Calculated properties

Crystal	Space group	System	Theory	Remark	Net magnetic moment [μB per atom]	experiment
Br5IMg2Mn	Cm	alternating spin-up and spin-down (110) planes	rVV10	-	0.0	-
layered perovskite O4Sr2V	-	-	DFT-LDA	-	0.1	-
barium manganese niobium oxide (Ba2MnNbO6)	Fm-3m	alternating spin-up and spin-down (001) planes	AM05+SOC	-	0.0	-
ZrMnGe	I4/mmm	+2.25% uniaxial strain along [001], other dimensions held	GGA-PBEsol	-	0.6	-
barium vanadium oxide (BaV3O8)	C2/m	-	r²SCAN	-	0.1	-
Fe2Co3Ga	P-3m1	+2% biaxial strain in the (0001) plane	r²SCAN	-	1.7	-
vanadium molybdenum tantalum selenide (VMo2TaSe8)	P3m1	uniaxial strain ε = -1.5% along [11-20]	HSE	-	0.1	-
double perovskite Ba2FeMoO6	-	-	rSCAN	-	0.4	net moment 0.39 μB/atom (give or take 0.1, with Fe on 1.5% of the Mo sites, at 5 K, by SQUID magnetometry, on a polycrystal)
infinite-layer GdNiO2	-	-	mBEEF	-	2.0	-
Pd8Mn	I4/mmm	-	AM05	-	0.6	-
manganese indium nitride (Mn2InN)	P6_3/mmc	-	DFT-LDA	not the ground state	0.6	-
CaMgCo4 intermetallic	F-43m	-	r2SCAN-L	-	0.9	-
aluminum vanadium selenide (AlVSe4)	P2/m	-	rev-vdW-DF2	-	0.0	-
barium copper chromium arsenide (BaCuCrAs2)	I-4m2	two-up, one-down spin sequence	TM	-	0.2	-
BiNaO6RuSb	R3	+2.4% biaxial strain parallel to (0001)	r²SCAN	-	0.1	-
cerium iridium palladium silicide (Ce2Ir3PdSi4)	P-4m2	under 2.5 GPa	HSE	-	0.2	-
Cr7FeMo4Ta2V2	I-42m	-	GGA-PBEsol	-	0.0	-
TiWCo9Cu intermetallic	R3m	[1-100] axis strained by +1.5%, remaining dimensions unchanged	r²SCAN	doubtful	0.9	-
Fe2PtPdNi4 intermetallic	Pmm2	-	WC	-	1.2	-
iron aluminum selenide (Fe2AlSe2)	I4/mmm	-	HSE	-	1.2	-
Pu2O2S	P-3m1	-	PBEsol+U+SOC	-	1.8	-
neptunium chloride (NpCl3)	P6_3/m	-	PBEsol+SOC	-	0.9	-
Ta4Co7Ag intermetallic	R-3m	uniaxial strain ε = -3% along [1-100]	r²SCAN	-	0.9	-
F6GeRh	R-3	-	BEEF-vdW	-	0.1	-
copper chromium bromide (Cu2CrBr6)	R3	using the Cu2CrCl6 cell parameters	optPBE-vdW	-	0.2	-
silver manganese fluoride (Ag3MnF7)	Cm	-	optB88-vdW	-	0.3	-
Mn4FePtNi4 intermetallic	P4mm	+1.6% biaxial strain parallel to (001)	r²SCAN	-	2.2	-
Co5Al3 intermetallic	Cmmm	-	v2-sregTM	-	0.7	-
MnFe2PtNi4	P4/mmm	-	WC	-	1.4	-
strontium copper chromium sulfide (SrCuCrS3)	P2_1/m	spin spiral, turn angle 90°	HSE	-	0.0	-
Fe5PtPd3Ni intermetallic	P4mm	-	SOGGA	-	1.6	-
VOF2	Imm2	spins parallel	MVS	-	0.2	-